Formula  Space group  System  Method  Remark  Result  experimental value
cubic Bi<sub>3</sub>Sr<sub>4</sub>  I-43d, no. 220  -1.2% strain applied along the [111] axis  PET-MAD-S 1.6 (machine-learned potential)  -  volume 37.2 Å3/atom  unstrained Bi3Sr4 (I-43d): volume = 36.81 Å³/atom (diffraction)
orthorhombic NiFeMn  Imm2, no. 44  -  DFT (PBEsol)  doubtful  unit cell dimension a 2.411 Å; b 3.462 Å; c-axis length 7.279 Å; mass density 9.264 g cm⁻³; mean NN distance 2.399 Å; minimum first-shell distance around Mn 2.396 Å  -
tetragonal NiCoHfSi<sub>2</sub>  I-4m2, no. 119  -  PET-OMat-S (machine-learned potential)  -  volume 13.4 Å3/atom  -
GeTeSe4  Cmmm  at 3 GPa  DFT (PBEsol)  doubtful: the cell's symmetry or starting geometry may have kept it from a lower structure  unit cell dimension a 8.376 Å; b 8.552 Å; c-axis length 4.193 Å; mean NN distance 2.579 Å; minimum first-shell distance around Ge 2.545 Å; maximum distance from Ge to its first-shell neighbors 2.567 Å  -
hexagonal Al<sub>2</sub>Ta  P6<sub>2</sub>22, no. 180  pressurized to 16 GPa  AM05  -  average DOS within approximately ±0.2 eV of the Fermi level 0.666 states/eV per atom  -
trigonal In<sub>2</sub>SeS  P-3m1, no. 164  -0.5% biaxial strain parallel to (0001)  PBE+D3(BJ)  -  unit cell dimension a 3.926 Å; c-axis length 16.45 Å; mass density 5.154 g cm⁻³; mean NN distance 2.587 Å; minimum first-shell distance around S 2.541 Å; maximum distance from S to its first-shell neighbors 2.541 Å  -
rocksalt sodium bromide  Fm-3m, no. 225  pressurized to 3 GPa  CHGNet 0.3.0+D3(BJ) (machine-learned potential)  -  volume 23.3 Å3/atom  NaBr (Fm-3m) at ambient pressure: volume = 26.64 Å³/atom (diffraction)
orthorhombic VNbO<sub>5</sub>  Pmn2<sub>1</sub>, no. 31  -1% strain applied along the [010] axis  DFT (PBE)  -  elastic strain energy 0.468 meV/atom; uniaxial stress (tension positive) -0.842 GPa  -
trigonal FeLiK<sub>2</sub>F<sub>6</sub>  P-3m1, no. 164  -  PBE+U  -  volume 15.0 Å3/atom  -
orthorhombic ReTaSi  Ima2, no. 46  +1% biaxial strain parallel to (100)  DFT (r2SCAN)  -  volume 15.0 Å3/atom  -
Sn3C2Ge  I-4m2  -  PET-OMAD-S (machine-learned potential)  -  bulk modulus B<sub>0</sub> 93 GPa  -
tetragonal PbMg<sub>2</sub>Ba  P4/mmm, no. 123  -  DFT (r2SCAN)  -  volume 32.3 Å3/atom  -